First-principles data

Formula	Space group	System	experiment	Functional	Remark	Result
Zr4Al	I4/m	-	-	PBEsol	-	elastic constant C33 124.6 GPa; elastic constant C44 58.15 GPa; Poisson's ratio (Hill average) 0.330; longitudinal speed of sound in a polycrystal 4.939 km/s; transverse speed of sound in a polycrystal 2.488 km/s; elastic Debye temperature 301.6 K
ZrPd2P2	P-3m1	neutral C interstitial, 30-atom cell, from the pure elements	-	PET-OMat-S (machine-learned potential)	-	formation energy 2.43 eV
V2TiMoS8	Pmm2	Pb substituting for V (site 2 of 2), 1 in 4	-	PET-OMat-S (machine-learned potential)	doubtful: it includes the strain energy of another functional's geometry	substitution energy 5.59 eV
Y8GaGe3Te4	R-3m	neutral antisite Ge on the Te sublattice (site 2 of 2), relative to the pure elements, supercell of 32 atoms	-	HSE06	doubtful: it includes the strain energy of another functional's geometry	formation energy 2.79 eV
La2Pt3NiAl4	P-4m2	neutral native Pt interstitial, relative to the pure elements, supercell of 30 atoms	-	PBEsol	-	formation energy -0.85 eV
TiSi2-type RuAl2	-	-	band gap = 0.3 eV (polycrystal, 95% dense, Arrhenius fit of resistivity above 500 K)	r²SCAN	-	calculated band gap 0.17 eV
Ti2TaMoAl8	Pm	-	-	EAM (force field)	doubtful: it relaxed to a cell whose proportions differ from the given one's by over 8%	volume 17.1 Å³ per atom
SnHg3Se4 (100) surface	I-42m	6.3 Å thick film	-	WC	-	surface energy 0.47 J/m²
TiVAl2 (100) surface	I4/mmm	11.6 Å thick film	-	HSE06	doubtful: it includes the strain energy of another functional's geometry	surface energy 1.96 J/m²
Cs4RuO4	I4/m	Br atom occupying an O lattice site, 1 out of 16	-	PBEsol	not the ground state; doubtful: the moment doesn't fit the electron count, so bands are partly filled on this k-mesh	net spin moment of the cell 7.261 μB; largest spin moment on one atom 1.058 μB
HfZr2TiN4 (11-20) surface	P-6m2	4.6 Å thick film	-	HSE06	-	work function 3.64 eV
chalcopyrite copper indium sulfide	I-42d	Zr atom occupying a Cu lattice site, 1 out of 8	-	r²SCAN	-	substitution energy 0.70 eV
CrB-type ZrAl	-	Ta atom occupying a Zr lattice site, 1 out of 12	-	r²SCAN	-	substitution energy 0.67 eV
neptunium disilicide	C2/c	-	-	PBEsol	-	lattice constant a 5.487 Å; lattice constant b 5.481 Å; lattice constant c 7.520 Å
Sc2RuZn4	P4/nmm	Y atom occupying a Sc lattice site (10-fold site), 1 out of 8	-	r²SCAN+SOC	-	density of states within about 0.4 eV of the Fermi level 0.264 states/eV per atom
Mg2Pd5Al	Pbam	-	-	PBEsol	-	lowest optical phonon at the zone centre (negative if imaginary) 56.72 cm⁻¹
ScNiAl	P-62m	-	-	HSE06	doubtful	density of states within about 0.2 eV of the Fermi level 0.539 states/eV per atom
MgSiO3 post-perovskite	Cmcm	C substituting for Si, 1 in 6	undoped MgSiO3 (enstatite, Pbca): band gap = 8.8 eV (300 K, normal-incidence specular reflectance)	DSH	-	calculated widest gap near the Fermi level 7.347 eV; calculated gap between filled and empty levels 7.347 eV
Mg2GeSiO6 (010) surface	P21/c	5.0 Å thick film	-	MS0	doubtful: it includes the strain energy of another functional's geometry	surface energy 1.22 J/m²
La2Zr2GeO9	C2/m	P atom occupying an O lattice site (site 3 of 7), 1 out of 18	-	r²SCAN	-	substitution energy 5.68 eV
Nb2O5	C2/m	-	-	HSE06	doubtful: two programs disagree under PBEsol	lattice constant c 5.763 Å
Sc3Ti5N8	R-3m	-	-	r²SCAN+rVV10	doubtful: it includes the strain energy of another functional's geometry	formation energy -2.14 eV per atom
CdSnS2 (10-10) surface	P63mc	14.1 Å thick film	-	HSE06	doubtful: the cells may differ in a second way, such as a distortion that only some of them made, so their differences needn't come from the stated change	surface energy 0.08 J/m²
Ti2Pt2Se5Te3	P3m1	I atom occupying a Te lattice site (site 2 of 3), 1 out of 9	-	rVV10	-	density of states within about 0.4 eV of the Fermi level 0.599 states/eV per atom; spin polarisation near the Fermi level 5.61 %; net spin moment of the cell 0.404 μB; largest spin moment on one atom 0.135 μB